DFT results

Crystal; Space group; Method; Result; measured
monoclinic Ba2O7Si2Zn; C2/c, no. 15; HSEsol; "lattice parameter a 8.373 Å; length of lattice vector b 10.634 Å; c-axis lattice parameter 8.385 Å; β angle 111.08 degrees"; -
ferroelectric P2S6Sn2; -; r²SCAN+D3; "lattice parameter a 6.538 Å; length of lattice vector b 7.463 Å; c-axis lattice parameter 11.520 Å; β angle 123.89 degrees"; a = 6.529, b = 7.485, c = 11.317 Å (on the paper's own axes)
AlO(OH); Pmn21; MS2; "lattice parameter a 2.830 Å; length of lattice vector b 4.259 Å; c-axis lattice parameter 4.724 Å"; a = 2.83 Å (single crystal, 295 K, single-crystal X-ray diffraction, on the paper's own axes)
beta-AlF6K3; -; DFT-PBEsol; "lattice parameter a 13.295 Å; c-axis lattice parameter 8.584 Å"; -
AuBe5-type Ni5Zr; F-43m, no. 216; DFT-HSE06; lattice parameter a 6.686 Å; a = 6.702 Å (C15b)
MgCu2-type Ni2Sc; -; BEEF-vdW; lattice parameter a 6.942 Å; a = 6.906 Å (diffraction)
cubic B6Eu; Pm-3m, no. 221; B3LYP; lattice parameter a 4.186 Å; a = 4.178 Å (cubic, CsCl type)
cubic AsYb; Fm-3m, no. 225; DFT-HSE06; lattice parameter a 5.794 Å; a = 5.698 Å (NaCl type)
rock-salt ClRb; Fm-3m, no. 225; r²SCAN0; lattice parameter a 6.599 Å; a = 6.58 Å
Cs2Hg3I8; Cm; DFT (LDA); "lattice parameter a 7.175 Å; length of lattice vector b 21.268 Å; c-axis lattice parameter 7.423 Å; β angle 109.92 degrees"; -
tetragonal AlGeNa; P4/nmm, no. 129; rVV10; "lattice parameter a 4.200 Å; c-axis lattice parameter 7.409 Å"; a = 4.164, c = 7.427 Å (diffraction)
scheelite-type SrMoO4; I41/a; revTPSS; "lattice parameter a 5.426 Å; c-axis lattice parameter 12.002 Å"; a = 5.395, c = 12.026 Å (diffraction)